Relaxed structures from a DFT study of interstitial Ag in Sb2S3 (Pnma)

They can include metastable forms and reference structures, such as a clean host or a free molecule. Learned potentials proposed many of the starting structures, and made any amorphous part.

A periodic cell (1 Ag, 72 S and 48 Sb atoms, charge -1), relaxed in r2SCAN+rVV10:
121
Lattice="0 11.4668 -11.2231 0 -11.4668 -11.2231 -11.522 0 -11.2231" pbc="T T T"
S -11.488 -0.469 -29.809
Sb -11.502 3.194 -29.599
Sb -9.581 -1.163 -28.072
Sb -11.459 -4.542 -27.263
S -11.516 1.46 -26.967
S -7.655 1.453 -26.981
S -7.666 -2.345 -26.349
Sb -9.605 2.563 -25.668
S -9.576 6.262 -25.557
S -9.62 -5.162 -25.491
S -9.572 0.502 -24.232
S -5.688 0.6 -24.206
Sb -9.671 -3.093 -23.754
Sb -6.598 -2.101 -23.544
S -11.507 3.401 -23.481
S -7.669 3.434 -23.451
S -11.493 -8.009 -23.443
S -7.639 7.164 -22.784
S -7.835 -4.274 -22.655
S -11.368 7.182 -22.742
Sb -11.467 -10.282 -22.467
Sb -7.686 1.123 -22.52
Sb -3.762 1.19 -22.419
Sb -9.593 4.535 -21.706
Sb -5.735 4.549 -21.672
Sb -9.581 -6.894 -21.649
S -9.666 -1.485 -21.366
S -9.556 10.053 -21.392
S -1.866 -1.35 -21.335
S -5.792 -1.377 -21.234
S -9.577 -9.174 -20.693
S -9.615 2.271 -20.72
S -5.736 2.295 -20.672
S -1.874 2.291 -20.705
Sb -3.713 -2.556 -20.088
Sb -11.457 8.971 -20.073
Sb -7.671 8.955 -20.096
S -11.497 -6.255 -19.904
S -7.659 -6.28 -19.899
S -3.823 -6.333 -19.896
Sb -7.765 -2.572 -19.949
S -11.508 5.211 -19.913
S -7.694 5.186 -19.949
S -3.814 5.2 -19.93
S -7.74 -0.481 -18.596
S -3.841 -0.468 -18.599
S -7.663 10.945 -18.578
Sb -7.673 3.137 -18.474
Sb -3.814 3.133 -18.471
Sb -7.682 -8.313 -18.395
Sb -11.505 3.177 -18.427
S -9.609 -3.416 -17.863
S -5.777 -3.409 -17.884
S -1.895 -3.4 -17.872
S -9.631 8.065 -17.876
S -5.744 7.99 -17.839
S -9.585 4.25 -17.152
S -5.747 4.191 -17.233
S -9.578 -7.188 -17.125
S -5.729 -7.229 -17.136
S -1.915 -7.214 -17.141
S -1.909 4.269 -17.135
Sb -9.666 -1.153 -16.85
Sb -5.725 -1.144 -16.883
Sb -1.887 -1.152 -16.83
Sb -5.762 10.212 -16.744
Sb -3.793 -4.553 -16.098
Sb -7.676 -4.544 -16.104
Sb -3.914 6.837 -16.114
Sb -7.702 6.796 -15.977
S -3.817 -10.04 -15.76
S -11.512 1.44 -15.761
S -7.688 1.424 -15.795
S -3.825 1.424 -15.782
S -3.84 -2.272 -15.15
S -7.66 -2.299 -15.107
S -0.02 -2.261 -15.109
S -3.87 9.114 -15.111
Sb -5.747 -8.853 -14.616
Sb -9.585 2.571 -14.564
Sb -1.902 -8.918 -14.493
Sb -5.755 2.52 -14.539
Sb -1.924 2.549 -14.512
S -5.785 5.944 -14.533
S -5.726 -5.208 -14.372
S -1.929 -5.196 -14.341
S -1.937 6.257 -14.262
S -1.897 -10.937 -12.977
S -5.755 0.506 -12.996
S -1.93 0.519 -12.988
S -9.575 0.554 -13.001
Sb -9.529 -3.174 -12.825
Sb -5.756 -3.206 -12.821
Sb -1.964 -3.204 -12.738
Ag -5.071 7.159 -12.607
Sb -1.815 8.251 -12.638
S -3.803 -8.011 -12.193
S -3.85 3.431 -12.203
S -7.648 3.454 -12.207
S -3.871 -4.332 -11.54
S -0.142 -4.344 -11.474
Sb -7.656 1.166 -11.253
Sb -3.826 1.149 -11.229
Sb -0.019 1.163 -11.216
S -3.272 7.096 -11.041
Sb -1.889 -6.899 -10.465
Sb -5.761 4.522 -10.465
Sb -1.937 4.543 -10.412
S -5.749 -1.442 -10.161
S -1.955 -1.44 -10.17
S -5.753 2.268 -9.464
S -1.905 2.204 -9.447
Sb -3.857 -2.533 -8.853
Sb -0.083 -2.546 -8.847
S -0.026 -0.513 -7.365
S -3.843 -0.531 -7.349
Sb -3.799 3.103 -7.172
S -1.909 -3.441 -6.619
Sb -2.011 -1.213 -5.568
Sb -0.073 -4.582 -4.77
S 0 -2.299 -3.856

A periodic cell (1 Ag, 36 S and 24 Sb atoms, charge -1), relaxed in r2SCAN+rVV10:
61
Lattice="0 0 -11.2231 0 -11.4668 0 -11.522 0 0" pbc="T T T"
Sb -5.784 -6.798 -10.591
Sb -9.626 -6.81 -10.478
Sb -1.948 -6.865 -10.373
S -9.609 -1.421 -10.21
S -5.737 -1.378 -10.219
S -1.917 -1.434 -10.174
S -9.602 -9.11 -9.596
S -5.801 -9.077 -9.6
S -1.953 -9.156 -9.512
Sb -7.668 -2.614 -9.123
S -7.72 -5.941 -9.027
Sb -3.839 -2.541 -8.953
Sb -0.002 -2.583 -8.936
S -11.504 -6.258 -8.697
S -3.882 -6.234 -8.721
S -11.491 -0.534 -7.461
S -7.613 -0.604 -7.428
S -3.827 -0.524 -7.42
Ag -6.938 -7.408 -7.315
Sb -0.013 -8.31 -7.034
Sb -3.798 -8.228 -6.999
Sb -8.53 -9.418 -6.717
S -9.565 -3.464 -6.672
S -1.875 -3.424 -6.687
S -5.72 -3.453 -6.61
S -1.895 -7.089 -5.887
S -9.72 -7.203 -5.834
Sb -9.58 -1.137 -5.758
Sb -1.888 -1.171 -5.68
Sb -5.686 -1.172 -5.639
S -5.357 -7.053 -5.541
Sb -11.5 -4.537 -4.877
Sb -7.669 -4.517 -4.895
Sb -3.848 -4.543 -4.863
S -3.857 -10.051 -4.592
S -0.073 -10.012 -4.564
S -7.737 -10.09 -4.417
S -11.514 -2.254 -3.929
S -7.652 -2.263 -3.901
S -3.783 -2.205 -3.905
Sb -1.962 -8.94 -3.251
Sb -5.69 -8.845 -3.286
Sb -9.748 -8.89 -3.151
S -1.867 -5.174 -3.1
S -9.575 -5.127 -3.113
S -5.722 -5.084 -3.097
S -1.946 -10.974 -1.784
S -9.657 -10.949 -1.76
S -5.763 -10.918 -1.804
Sb -9.602 -3.057 -1.668
Sb -5.664 -2.998 -1.673
Sb -1.862 -3.143 -1.615
S -0.069 -8.064 -1.126
S -7.7 -7.972 -1.109
S -3.828 -8 -1.083
S -11.462 -4.23 -0.355
S -3.799 -4.207 -0.364
S -7.614 -4.084 -0.426
Sb -0.055 -10.28 -0.025
Sb -7.674 -10.189 -0.001
Sb -3.911 -10.23 -0.021

A periodic cell (1 Ag, 36 S and 24 Sb atoms, charge +3), relaxed in HSE06:
61
Lattice="0 0 -11.2231 0 -11.4668 0 -11.522 0 0" pbc="T T T"
Sb -3.836 -10.216 -11.014
Sb -9.446 -6.908 -10.448
Sb -5.669 -6.913 -10.417
Sb -1.874 -6.925 -10.355
S -9.655 -1.502 -10.283
S -5.802 -1.481 -10.22
S -1.962 -1.494 -10.164
S -1.879 -9.214 -9.472
S -5.628 -9.167 -9.447
S -9.6 -9.066 -9.247
Sb -7.732 -2.548 -9.066
Sb -3.996 -2.564 -8.82
Sb -11.47 -2.52 -8.836
S -7.522 -6.266 -8.726
S -3.769 -6.243 -8.668
S -0.046 -6.213 -8.645
S -7.788 -0.568 -7.465
Sb -11.216 -8.313 -7.422
S -3.901 -0.53 -7.435
S -0.03 -0.492 -7.441
Sb -7.53 -8.278 -7.162
Sb -3.788 -8.156 -7.016
S -5.877 -3.354 -6.77
S -9.679 -3.379 -6.7
S -1.928 -3.347 -6.719
S -9.457 -7.24 -5.997
S -5.694 -7.137 -5.836
Sb -5.911 -1.107 -5.771
S -1.944 -6.885 -5.737
Sb -9.742 -1.059 -5.68
Sb -2.052 -1.159 -5.571
Sb -11.476 -4.355 -5.253
Sb -4.053 -4.478 -5.111
Sb -7.706 -4.568 -4.805
S -11.437 -10.099 -4.582
S -7.615 -10.034 -4.6
S -3.819 -10.041 -4.473
S -3.834 -2.302 -3.994
S -0.069 -2.277 -4.002
S -7.735 -2.292 -3.931
S -2.54 -6.29 -3.832
Sb -9.569 -9.005 -3.38
Sb -5.724 -8.962 -3.257
S -9.599 -5.183 -3.188
S -5.777 -5.133 -3.222
Sb -1.86 -9.151 -3.132
Ag -0.606 -5.845 -2.394
S -9.523 -10.959 -1.778
S -1.79 -11.111 -1.655
S -5.803 -10.947 -1.714
Sb -9.54 -3.153 -1.725
Sb -5.724 -3.148 -1.672
Sb -1.944 -2.807 -1.125
S -3.751 -8.127 -1.024
S -11.415 -8.047 -0.942
S -7.696 -8.012 -0.835
S -3.771 -4.336 -0.511
S -0.05 -4.309 -0.481
S -7.643 -4.236 -0.434
Sb -7.636 -10.373 -0.122
Sb -11.506 -10.344 -0.049

A periodic cell (1 Ag, 36 S and 24 Sb atoms, charge +2, net moment 1 μB), relaxed in HSE06:
61
Lattice="0 0 -11.2231 0 -11.4668 0 -11.522 0 0" pbc="T T T"
Sb -1.751 -7.009 -10.745
Sb -9.275 -6.946 -10.68
Sb -5.571 -6.874 -10.541
S -2.08 -1.375 -10.153
S -9.725 -1.412 -10.088
S -5.925 -1.408 -10.095
S -9.487 -9.172 -9.637
S -1.841 -9.193 -9.64
S -5.633 -9.132 -9.581
Sb -0.162 -2.458 -9.019
S -11.331 -6.491 -8.929
S -3.705 -6.237 -8.855
Sb -4.005 -2.452 -8.853
S -7.566 -6.288 -8.847
Sb -7.797 -2.536 -8.81
Ag -1.136 -4.947 -7.726
Sb -3.742 -8.223 -7.359
Sb -11.346 -8.393 -7.254
Sb -7.555 -8.278 -7.298
S -7.8 -0.557 -7.299
S -0.163 -0.594 -7.327
S -3.985 -0.485 -7.32
S -9.718 -3.45 -6.571
S -5.883 -3.45 -6.536
S -2.307 -3.362 -6.422
S -1.728 -7.1 -6.176
S -5.663 -7.184 -6.054
S -9.492 -7.225 -6.039
Sb -9.75 -1.221 -5.572
Sb -5.948 -1.19 -5.558
Sb -2.078 -1.055 -5.625
Sb -7.843 -4.519 -4.886
S -7.613 -10.016 -4.669
S -3.759 -9.958 -4.655
Sb -4.055 -4.575 -4.703
S -11.467 -9.992 -4.633
Sb -0.121 -4.545 -4.583
S -7.822 -2.296 -3.86
S -3.992 -2.325 -3.762
S -0.129 -2.248 -3.793
Sb -9.518 -8.947 -3.419
Sb -5.69 -8.932 -3.441
Sb -1.852 -8.949 -3.303
S -9.727 -5.171 -3.023
S -5.95 -5.194 -3.035
S -2.019 -5.193 -2.964
S -5.682 -10.903 -1.873
S -9.482 -10.924 -1.849
S -1.847 -10.944 -1.839
Sb -5.867 -3.185 -1.572
Sb -9.692 -3.155 -1.515
Sb -2.048 -3.132 -1.548
S -11.422 -8.061 -1.144
S -7.539 -8.017 -1.115
S -3.738 -8.042 -1.11
S -7.806 -4.26 -0.279
S -3.951 -4.206 -0.289
Sb -7.537 -10.284 -0.162
S -0.095 -4.177 -0.231
Sb -11.374 -10.286 -0.105
Sb -3.716 -10.276 -0.085

A periodic cell (1 Ag, 36 S and 24 Sb atoms, charge +1), relaxed in HSE06:
61
Lattice="0 0 -11.2231 0 -11.4668 0 -11.522 0 0" pbc="T T T"
Sb -9.596 -6.919 -10.532
Sb -5.767 -6.919 -10.467
Sb -1.904 -6.925 -10.452
S -5.75 -1.491 -10.11
S -1.961 -1.486 -10.112
S -9.618 -1.446 -10.101
S -9.608 -9.198 -9.561
S -1.771 -9.159 -9.482
S -5.941 -9.149 -9.496
Sb -3.852 -2.686 -8.967
S -11.493 -6.26 -8.776
S -7.708 -6.26 -8.779
Sb -7.696 -2.535 -8.848
Sb -0.013 -2.528 -8.847
S -3.841 -6.248 -8.749
Ag -3.893 -10.314 -8.644
S -3.837 -0.796 -7.264
S -7.67 -0.55 -7.323
S -0.015 -0.548 -7.317
Sb -11.491 -8.214 -7.2
Sb -7.683 -8.211 -7.2
Sb -3.818 -8.05 -6.989
S -9.595 -3.419 -6.564
S -5.779 -3.453 -6.515
S -1.889 -3.449 -6.508
S -9.586 -7.114 -5.95
S -5.807 -7.047 -5.905
S -1.83 -7.042 -5.9
Sb -9.6 -1.17 -5.611
Sb -5.822 -1.216 -5.53
Sb -1.853 -1.217 -5.512
Sb -11.504 -4.539 -4.804
Sb -7.68 -4.537 -4.808
Sb -3.828 -4.52 -4.791
S -7.706 -9.967 -4.58
S -0.021 -9.962 -4.58
S -3.863 -9.872 -4.621
S -11.497 -2.286 -3.831
S -7.697 -2.287 -3.833
S -3.838 -2.292 -3.803
Sb -9.621 -8.911 -3.308
Sb -5.8 -8.874 -3.331
Sb -1.92 -8.87 -3.324
S -9.589 -5.176 -3.056
S -5.761 -5.179 -3.074
S -1.895 -5.175 -3.072
S -5.783 -10.962 -1.919
S -1.921 -10.958 -1.918
S -9.617 -10.921 -1.802
Sb -5.758 -3.206 -1.555
Sb -9.581 -3.219 -1.514
Sb -1.882 -3.204 -1.546
S -3.849 -8.061 -1.058
S -7.677 -8.055 -1.025
S -0.019 -8.056 -1.025
Sb -3.854 -10.397 -0.41
S -11.498 -4.285 -0.269
S -7.66 -4.284 -0.27
S -3.817 -4.275 -0.311
Sb -11.492 -10.282 -0.024
Sb -7.742 -10.29 -0.04

A periodic cell (1 Ag, 36 S and 24 Sb atoms, net moment 1 μB), relaxed in HSE06:
61
Lattice="0 0 -11.2231 0 -11.4668 0 -11.522 0 0" pbc="T T T"
Sb -1.926 -6.97 -10.644
Sb -9.542 -6.912 -10.58
Sb -5.836 -6.917 -10.597
S -1.906 -1.26 -10.274
S -9.575 -1.333 -10.151
S -5.929 -1.314 -10.236
S -5.763 -9.154 -9.576
S -1.93 -9.182 -9.606
S -9.624 -9.133 -9.552
Sb -3.715 -2.565 -9.204
Sb -0.093 -2.513 -9.132
Sb -7.695 -2.52 -9.033
S -3.846 -6.35 -8.817
S -7.679 -6.284 -8.81
S -0.016 -6.318 -8.813
Ag -1.953 -4.656 -8.333
S -3.765 -0.647 -7.352
Sb -7.666 -8.27 -7.273
S -7.674 -0.595 -7.325
S -0.069 -0.62 -7.345
Sb -11.508 -8.266 -7.232
Sb -3.821 -8.281 -7.215
S -9.65 -3.519 -6.529
S -5.689 -3.524 -6.528
S -1.888 -3.489 -6.161
S -9.579 -7.195 -6.008
S -5.748 -7.192 -6.006
S -1.91 -7.156 -5.998
Sb -5.747 -1.246 -5.668
Sb -1.928 -1.091 -5.663
Sb -9.575 -1.253 -5.647
Sb -7.647 -4.551 -4.84
Sb -11.451 -4.59 -4.675
Sb -3.861 -4.578 -4.674
S -7.706 -10.022 -4.623
S -3.874 -9.989 -4.585
S -0.026 -9.985 -4.601
S -7.676 -2.296 -3.904
S -11.449 -2.355 -3.687
S -3.879 -2.338 -3.705
Sb -9.614 -8.95 -3.371
Sb -5.806 -8.929 -3.373
Sb -1.944 -8.922 -3.327
S -9.499 -5.199 -2.988
S -5.82 -5.18 -2.987
S -1.903 -5.232 -2.942
S -9.593 -10.916 -1.819
S -5.799 -10.893 -1.811
S -1.924 -10.906 -1.818
Sb -1.885 -3.112 -1.69
Sb -9.546 -3.153 -1.576
Sb -5.801 -3.127 -1.558
S -11.519 -8.032 -1.086
S -3.854 -8.037 -1.087
S -7.687 -8.01 -1.03
S -11.479 -4.144 -0.282
S -3.846 -4.126 -0.285
S -7.662 -4.258 -0.211
Sb -11.512 -10.268 -0.088
Sb -7.668 -10.319 -0.054
Sb -3.852 -10.266 -0.071

A periodic cell (1 Ag, 36 S and 24 Sb atoms, charge -1), relaxed in HSE06 with forces of up to 0.16 eV/Å left:
61
Lattice="0 0 -11.2231 0 -11.4668 0 -11.522 0 0" pbc="T T T"
Sb -9.524 -6.938 -10.633
Sb -5.88 -6.947 -10.625
Sb -1.955 -6.93 -10.569
S -6.228 -1.178 -10.528
S -1.864 -1.266 -10.3
S -9.633 -1.3 -10.114
S -5.784 -9.201 -9.606
S -1.95 -9.186 -9.613
S -9.679 -9.102 -9.51
Sb -3.614 -2.739 -9.343
Sb -7.697 -2.467 -9.106
Sb -0.096 -2.487 -9.111
S -3.87 -6.387 -8.797
S -7.674 -6.3 -8.821
S -0.081 -6.297 -8.795
Ag -1.939 -4.606 -8.326
Sb -7.689 -8.278 -7.277
Sb -0.004 -8.262 -7.25
S -3.709 -0.684 -7.315
S -7.61 -0.588 -7.311
S -0.074 -0.585 -7.335
Sb -3.83 -8.305 -7.204
S -9.649 -3.511 -6.518
S -5.647 -3.543 -6.485
S -1.842 -3.489 -6.092
S -9.59 -7.188 -6.028
S -5.761 -7.2 -6.007
S -1.944 -7.176 -5.972
Sb -5.652 -1.239 -5.683
Sb -1.902 -1.062 -5.663
Sb -9.497 -1.264 -5.627
Sb -7.623 -4.566 -4.805
Sb -11.444 -4.597 -4.662
Sb -3.86 -4.559 -4.677
S -7.714 -10.007 -4.625
S -0.044 -9.962 -4.604
S -3.909 -9.978 -4.538
S -7.677 -2.29 -3.922
S -3.853 -2.341 -3.662
S -11.4 -2.385 -3.608
Sb -5.832 -8.879 -3.368
Sb -9.631 -8.97 -3.345
Sb -1.955 -8.906 -3.309
S -9.461 -5.21 -2.961
S -5.824 -5.184 -2.987
S -1.872 -5.244 -2.921
S -9.622 -10.962 -1.854
S -5.824 -10.86 -1.82
S -1.911 -10.903 -1.821
Sb -1.836 -3.104 -1.728
Sb -9.533 -3.165 -1.563
Sb -5.841 -3.104 -1.536
S -3.862 -8.05 -1.092
S -11.519 -8.028 -1.089
S -7.717 -7.938 -1.038
S -11.445 -4.146 -0.271
S -3.865 -4.147 -0.318
S -7.636 -4.287 -0.164
Sb -11.484 -10.266 -0.102
Sb -3.826 -10.264 -0.054
Sb -7.614 -10.403 -0.048

A periodic cell (36 S and 24 Sb atoms), relaxed in DD-RSH-CAM:
60
Lattice="0 0 -11.2231 0 -11.4668 0 -11.522 0 0" pbc="T T T"
Sb -9.594 -6.92 -10.47
Sb -5.754 -6.92 -10.47
Sb -1.913 -6.92 -10.47
S -9.622 -1.45 -10.157
S -5.782 -1.45 -10.157
S -1.941 -1.45 -10.157
S -9.601 -9.16 -9.491
S -5.76 -9.16 -9.491
S -1.92 -9.16 -9.491
Sb -7.699 -2.526 -8.9
Sb -3.858 -2.526 -8.9
Sb -0.017 -2.526 -8.9
S -11.517 -6.263 -8.738
S -7.676 -6.263 -8.737
S -3.836 -6.263 -8.737
S -7.69 -0.547 -7.364
S -3.85 -0.547 -7.364
S -0.009 -0.546 -7.364
Sb -11.502 -8.244 -7.198
Sb -7.662 -8.244 -7.198
Sb -3.821 -8.244 -7.198
S -9.6 -3.434 -6.6
S -5.76 -3.434 -6.6
S -1.919 -3.434 -6.6
S -9.58 -7.178 -5.937
S -5.74 -7.178 -5.937
S -1.899 -7.178 -5.937
Sb -9.61 -1.189 -5.632
Sb -5.769 -1.189 -5.632
Sb -1.929 -1.189 -5.632
Sb -11.514 -4.546 -4.855
Sb -7.673 -4.546 -4.855
Sb -3.833 -4.546 -4.855
S -7.702 -10.022 -4.55
S -3.862 -10.022 -4.55
S -0.021 -10.022 -4.55
S -7.683 -2.301 -3.888
S -3.842 -2.301 -3.888
S -0.002 -2.301 -3.888
Sb -9.621 -8.956 -3.289
Sb -5.78 -8.956 -3.289
Sb -1.94 -8.956 -3.289
S -9.593 -5.188 -3.123
S -5.752 -5.188 -3.123
S -1.912 -5.188 -3.123
S -9.607 -10.937 -1.75
S -5.766 -10.937 -1.75
S -1.926 -10.937 -1.75
Sb -9.584 -3.208 -1.588
Sb -5.743 -3.208 -1.588
Sb -1.903 -3.208 -1.588
S -7.682 -8.039 -0.997
S -3.841 -8.039 -0.997
S -0.001 -8.039 -0.997
S -11.501 -4.284 -0.331
S -7.66 -4.284 -0.331
S -3.82 -4.284 -0.331
Sb -7.689 -10.278 -0.017
Sb -3.848 -10.278 -0.017
Sb -0.007 -10.278 -0.017

A periodic cell (1 Ag, 36 S and 24 Sb atoms, charge +3), relaxed in DD-RSH-CAM:
61
Lattice="0 0 -11.2231 0 -11.4668 0 -11.522 0 0" pbc="T T T"
Sb -3.829 -10.231 -11.037
Sb -9.461 -6.899 -10.438
Sb -5.686 -6.912 -10.441
Sb -1.882 -6.926 -10.366
S -9.656 -1.492 -10.276
S -5.797 -1.47 -10.218
S -1.96 -1.486 -10.148
S -5.638 -9.16 -9.455
S -1.881 -9.208 -9.463
S -9.608 -9.066 -9.247
Sb -7.728 -2.547 -9.076
Sb -3.987 -2.565 -8.817
Sb -11.463 -2.525 -8.815
S -7.531 -6.257 -8.728
S -3.782 -6.242 -8.686
S -0.048 -6.225 -8.645
S -7.78 -0.576 -7.452
Sb -11.225 -8.325 -7.403
S -3.903 -0.528 -7.433
S -0.021 -0.485 -7.434
Sb -7.535 -8.272 -7.168
Sb -3.792 -8.164 -7.058
S -5.877 -3.362 -6.757
S -9.671 -3.379 -6.695
S -1.922 -3.342 -6.726
S -9.463 -7.238 -5.99
S -5.688 -7.135 -5.844
S -1.952 -6.832 -5.817
Sb -9.726 -1.054 -5.668
Sb -5.899 -1.11 -5.741
Sb -2.037 -1.153 -5.582
Sb -11.463 -4.348 -5.235
Sb -4.049 -4.481 -5.118
Sb -7.696 -4.567 -4.815
S -11.446 -10.095 -4.575
S -7.62 -10.043 -4.594
S -3.811 -10.043 -4.47
S -3.831 -2.299 -3.996
S -0.069 -2.263 -3.997
S -2.542 -6.364 -3.888
S -7.73 -2.286 -3.932
Sb -9.573 -9.01 -3.361
Sb -5.726 -8.957 -3.269
S -9.601 -5.168 -3.196
S -5.77 -5.136 -3.228
Sb -1.865 -9.161 -3.105
Ag -0.61 -5.87 -2.401
S -9.529 -10.97 -1.763
S -5.79 -10.943 -1.71
Sb -9.551 -3.144 -1.71
Sb -5.715 -3.145 -1.676
S -1.804 -11.138 -1.629
Sb -1.942 -2.799 -1.117
S -3.751 -8.122 -1.033
S -11.418 -8.053 -0.937
S -7.705 -8.016 -0.841
S -3.774 -4.331 -0.504
S -0.043 -4.304 -0.474
S -7.644 -4.232 -0.441
Sb -7.629 -10.37 -0.107
Sb -11.511 -10.347 -0.024

A periodic cell (1 Ag, 36 S and 24 Sb atoms, charge +2, net moment 1 μB), relaxed in DD-RSH-CAM:
61
Lattice="0 0 -11.2231 0 -11.4668 0 -11.522 0 0" pbc="T T T"
Sb -9.28 -6.95 -10.681
Sb -1.746 -7.007 -10.74
Sb -5.572 -6.876 -10.545
S -2.085 -1.363 -10.156
S -9.717 -1.392 -10.097
S -5.927 -1.405 -10.095
S -9.475 -9.187 -9.643
S -1.84 -9.2 -9.641
S -5.636 -9.139 -9.583
Sb -0.153 -2.439 -9.022
S -11.316 -6.511 -8.938
S -3.707 -6.243 -8.852
S -7.566 -6.287 -8.846
Sb -7.802 -2.534 -8.813
Sb -4.002 -2.448 -8.848
Ag -1.15 -4.961 -7.731
Sb -3.738 -8.232 -7.35
Sb -7.554 -8.279 -7.294
S -7.802 -0.554 -7.299
S -0.161 -0.574 -7.325
S -3.99 -0.476 -7.319
Sb -11.35 -8.402 -7.249
S -9.722 -3.452 -6.574
S -5.886 -3.451 -6.539
S -2.31 -3.344 -6.418
S -1.731 -7.135 -6.15
S -9.492 -7.223 -6.033
S -5.66 -7.18 -6.046
Sb -9.754 -1.218 -5.573
Sb -5.949 -1.188 -5.556
Sb -2.08 -1.044 -5.618
Sb -7.845 -4.521 -4.886
S -7.611 -10.02 -4.674
S -3.763 -9.964 -4.654
Sb -4.051 -4.568 -4.708
S -11.462 -10.001 -4.628
Sb -0.128 -4.545 -4.59
S -7.823 -2.295 -3.857
S -3.997 -2.318 -3.752
S -0.131 -2.246 -3.79
Sb -9.514 -8.943 -3.422
Sb -5.691 -8.928 -3.443
Sb -1.851 -8.946 -3.306
S -9.731 -5.171 -3.025
S -5.949 -5.194 -3.035
S -2.022 -5.192 -2.962
S -9.476 -10.929 -1.852
S -5.679 -10.91 -1.879
S -1.847 -10.948 -1.842
Sb -5.867 -3.183 -1.571
Sb -9.693 -3.151 -1.517
Sb -2.047 -3.128 -1.546
S -11.42 -8.061 -1.149
S -7.533 -8.016 -1.124
S -3.736 -8.039 -1.114
S -7.809 -4.266 -0.279
S -3.951 -4.208 -0.285
Sb -7.533 -10.283 -0.166
S -0.094 -4.178 -0.232
Sb -11.373 -10.288 -0.107
Sb -3.717 -10.275 -0.087

A periodic cell (1 Ag, 36 S and 24 Sb atoms, charge +1), relaxed in DD-RSH-CAM:
61
Lattice="0 0 -11.2231 0 -11.4668 0 -11.522 0 0" pbc="T T T"
Sb -9.596 -6.917 -10.534
Sb -5.772 -6.914 -10.472
Sb -1.9 -6.919 -10.457
S -5.747 -1.491 -10.109
S -1.966 -1.487 -10.112
S -9.618 -1.443 -10.105
S -9.609 -9.2 -9.561
S -1.762 -9.154 -9.486
S -5.951 -9.144 -9.502
Sb -3.853 -2.7 -8.966
S -11.49 -6.253 -8.774
S -7.711 -6.252 -8.778
S -3.842 -6.242 -8.752
Sb -7.697 -2.537 -8.848
Sb -0.013 -2.531 -8.848
Ag -3.893 -10.337 -8.645
S -7.67 -0.549 -7.323
S -0.016 -0.547 -7.317
Sb -11.492 -8.213 -7.201
Sb -7.681 -8.21 -7.201
S -3.837 -0.822 -7.248
Sb -3.817 -8.043 -6.99
S -9.594 -3.423 -6.563
S -5.783 -3.461 -6.51
S -1.884 -3.456 -6.503
S -9.585 -7.111 -5.946
S -5.803 -7.04 -5.901
S -1.831 -7.036 -5.896
Sb -9.6 -1.169 -5.61
Sb -5.824 -1.22 -5.523
Sb -1.852 -1.22 -5.505
Sb -11.502 -4.543 -4.802
Sb -7.682 -4.541 -4.806
Sb -3.827 -4.523 -4.789
S -7.707 -9.968 -4.586
S -0.022 -9.963 -4.585
S -3.863 -9.871 -4.628
S -11.494 -2.286 -3.827
S -7.701 -2.287 -3.829
S -3.838 -2.291 -3.798
Sb -9.622 -8.909 -3.311
Sb -5.801 -8.87 -3.335
Sb -1.92 -8.866 -3.328
S -5.762 -5.18 -3.07
S -1.894 -5.177 -3.068
S -9.589 -5.179 -3.049
S -5.782 -10.964 -1.925
S -1.923 -10.96 -1.923
S -9.617 -10.922 -1.806
Sb -5.757 -3.202 -1.553
Sb -9.58 -3.215 -1.51
Sb -1.881 -3.2 -1.543
S -3.849 -8.05 -1.068
S -7.68 -8.051 -1.032
S -0.018 -8.052 -1.031
Sb -3.855 -10.39 -0.417
S -11.497 -4.285 -0.263
S -7.659 -4.283 -0.264
S -3.816 -4.277 -0.309
Sb -11.493 -10.282 -0.024
Sb -7.741 -10.29 -0.04

A periodic cell (1 Ag, 36 S and 24 Sb atoms, net moment 1 μB), relaxed in DD-RSH-CAM:
61
Lattice="0 0 -11.2231 0 -11.4668 0 -11.522 0 0" pbc="T T T"
Sb -1.925 -6.975 -10.645
Sb -9.54 -6.913 -10.583
Sb -5.837 -6.919 -10.6
S -1.907 -1.251 -10.275
S -9.574 -1.329 -10.152
S -5.928 -1.314 -10.238
S -5.768 -9.162 -9.578
S -1.93 -9.189 -9.606
S -9.62 -9.14 -9.555
Sb -3.726 -2.549 -9.205
Sb -0.089 -2.503 -9.132
Sb -7.695 -2.527 -9.031
S -3.858 -6.363 -8.821
S -7.679 -6.283 -8.81
S -0.004 -6.33 -8.817
Ag -1.953 -4.666 -8.332
S -3.768 -0.635 -7.351
Sb -7.665 -8.273 -7.272
S -7.673 -0.593 -7.327
S -0.067 -0.61 -7.344
Sb -11.504 -8.275 -7.231
Sb -3.823 -8.29 -7.214
S -9.65 -3.521 -6.528
S -5.688 -3.525 -6.527
S -1.887 -3.481 -6.153
S -9.577 -7.194 -6.003
S -5.747 -7.191 -6.002
S -1.909 -7.156 -6
Sb -5.748 -1.244 -5.664
Sb -1.929 -1.083 -5.657
Sb -9.574 -1.251 -5.645
Sb -7.647 -4.553 -4.841
Sb -11.452 -4.59 -4.675
Sb -3.858 -4.578 -4.673
S -7.707 -10.025 -4.628
S -3.875 -9.991 -4.588
S -0.027 -9.987 -4.604
S -7.676 -2.294 -3.904
S -11.447 -2.35 -3.682
S -3.881 -2.334 -3.701
Sb -9.614 -8.949 -3.373
Sb -5.807 -8.927 -3.374
Sb -1.945 -8.919 -3.329
S -9.498 -5.198 -2.986
S -5.818 -5.18 -2.986
S -1.902 -5.232 -2.937
S -9.594 -10.922 -1.824
S -5.797 -10.899 -1.815
S -1.924 -10.909 -1.821
Sb -1.885 -3.106 -1.689
Sb -9.544 -3.147 -1.575
Sb -5.803 -3.123 -1.558
S -11.52 -8.032 -1.089
S -3.853 -8.036 -1.09
S -7.687 -8.012 -1.037
S -11.479 -4.141 -0.276
S -3.845 -4.121 -0.278
S -7.661 -4.259 -0.205
Sb -11.512 -10.271 -0.089
Sb -7.669 -10.324 -0.057
Sb -3.853 -10.269 -0.072
